Task: estimate the r²SCAN result for a neutral Pt-on-S antisite defect (Pt_{S}) in Cs₂Pt₃S₄ (space group No. 69) (36-atom supercell, referenced to the pure elements).
Answer: defect formation energy 3.04 eV

Q: What does rVV10 give for HfS₂ (space group No. 166)?
A: The hole mass (harmonic mean over directions) is 0.773 m_e.

Q: What does PBEsol give for Te replacing Cl (Te_{Cl}) in LuWO₄Cl (space group No. 2) (1/4 substitution)?
A: The net spin moment of the cell is 1 μB and the largest spin moment on one atom is 0.579 μB.

Task: estimate the LDA result for a (0 1 0)-oriented surface of Zr₂ZnAl (space group No. 38) (8.4 Å thick film) (remark: doubtful: it includes the strain energy of another functional's geometry).
Answer: surface energy 1.91 J/m2

Q: What does SevenNet-0 (machine-learned potential) give for BaAgF₆ (space group No. 166)?
A: The lowest optical phonon at the zone centre (negative if imaginary) is 42.84 cm⁻¹.

Task: estimate the PBEsol result for LaAlTaNbO8 (space group P2).
Answer: energy of formation -3.02 eV/atom

Q: What does HISS give for the (110) surface of Y5PdIn4 (space group P4/mmm) (9.9 Å film)?
A: The computed band gap is 0.00 eV.

Task: estimate the r²SCAN result for Y₅Sn₃ (space group No. 140).
Answer: volume 28.2 Å³/atom
When Y5Sn3 (P63/mcm) is measured, the volume is 28.03 Å³/atom (diffraction).

Task: estimate the HSE06 result for the (010) surface of BaScAuS3 (space group P21/m) (7.8 Å film).
Answer: surface energy 0.35 J/m2

Q: What does revTPSS give for a 2D slab of BiSb₃S₃Te₃ (space group No. 6) (2-layer)?
A: The computed band gap is 0.46 eV.

Task: estimate the r²SCAN result for the (10-10) surface of ScZrSnC (space group P63mc) (11.6 Å film) (remark: doubtful).
Answer: density of states within about 0.2 eV of the Fermi level 0.413 states/eV per atom

Q: What does PET-OMat-S (machine-learned potential) give for NbFeIrAl (space group No. 216)?
A: The energy of formation is -0.51 eV/atom.